Computed values

indium titanium arsenide (InTiAs2) (No. 156) was studied in MS2 (remark: doubtful: it includes the strain energy of another functional's geometry), where its formation enthalpy equals -0.2 eV atom⁻¹.

Within SevenNet-0 (machine-learned potential), magnesium zinc selenide (MgZn5Se6) (No. 156) is found to have a cell volume per atom of 24 A^3/atom.

Within GGA-PBE, PtIr2Al6 intermetallic (No. 47) ((001)-plane biaxial strain: +0.5%) is found to have a density of states within about 0.2 eV of the Fermi energy of 0.403 states/eV per atom.

Within GGA-PBEsol, magnesium iron oxide (MgFeO3) (No. 148) (uniaxial strain ∥ [0001]: -1%) is found to have a density of states within about 0.2 eV of the Fermi energy of 0.553 states/eV per atom, a spin polarisation in the vicinity of the Fermi level of -100 %, a largest local spin magnetic moment μ_spin of 1.581 μ_B, a strain energy per atom of 0.615 meV atom⁻¹ and a tension-positive uniaxial stress of -2.085 GPa.

Within MACE-MPA-0 (machine-learned potential), RuNiSi4 (P4/mmm) (remark: doubtful: it relaxed to a cell whose proportions differ from the given one's by over 8%) is found to have a lowest zone-centre optic mode frequency (negative when imaginary) of 93.12 cm⁻¹.

Within TPSS, clinopyroxene MgGeO3 (C2/c) (at 6 GPa) is found to have a theoretical minimum direct band gap of 2.737 eV. As measured, MgGeO3 (Pbca) at ambient pressure has an optical gap of 5.68 eV (polycrystal, 295 K, diffuse reflectance).

sodium metathioborate (No. 160) was studied in PET-OMat-S (machine-learned potential), where its cell volume per atom equals 18 A^3/atom. In experiments on NaBS2 (R-3c), the volume is 20.65 Å³/atom (diffraction).

diamond (carbon) was studied in r2SCAN+rVV10, where its Poisson's ratio (Hill) equals 0.072, its hardness (Vickers, empirical estimate) equals 82.83 GPa, its longitudinal sound velocity v_l (polycrystalline) equals 18.34 km/s, its polycrystalline transverse sound velocity equals 12.46 km/s and its elastic Debye temperature θ_D equals 2272 K. As measured, C (Fd-3m) has a Poisson's ratio of 0.07 (diamond, CVD), a Knoop hardness of 96 GPa (diamond, single crystal, maximum over indenter orientations and crystal faces), a longitudinal speed of sound of 18299 m/s (diamond), a transverse speed of sound of 12.3 km/s (diamond, derived from measured elastic constants) and a Debye temperature of 1860 K (diamond).

Within DFT-LDA, Si3C2Ge (P3m1) (at 4.5 GPa) is found to have a density of states within about 0.4 eV of the Fermi energy of 0.206 states/eV per atom.

Within DFT-LDA, ordered CsSnCl1.5Br1.5 (No. 8) is found to have a formation enthalpy of -1.5 eV atom⁻¹.

ordered Cd0.5Hg0.5Se0.5Te0.5 (No. 25) ((001)-plane biaxial strain: -3%) was studied in PBEsol+SOC, where its strain energy per atom equals 7.863 meV atom⁻¹ and its mean in-plane stress (negative in compression) equals -1.325 GPa.

Within GFN1-xTB (tight binding), NiSi2 (Fm-3m) (-2.4% uniaxial strain along [001]) is found to have a lowest zone-centre optic mode frequency (negative when imaginary) of 164.6 cm⁻¹.

Within GGA-PBEsol, NaMgAs (P4/nmm) (at 2 GPa) (remark: without LO-TO splitting) is found to have an ω_max(Γ) of 324 cm⁻¹.

tantalum niobium vanadium oxide (TaNb2VO10) (No. 6) (uniaxial strain ∥ [010]: -2%) was studied in HSEsol, where its theoretical minimum direct band gap equals 3.307 eV.

ordered Sn0.375Si0.625 (No. 156) was studied in PET-MAD-S 1.6 (machine-learned potential), where its lowest zone-centre optic mode frequency (negative when imaginary) equals 45.51 cm⁻¹.

Within AM05, PbRuSe4 (Cmmm) is found to have a density of states within about 0.4 eV of the Fermi energy of 1.214 states/eV per atom and a largest local spin magnetic moment μ_spin of 0.006 μ_B.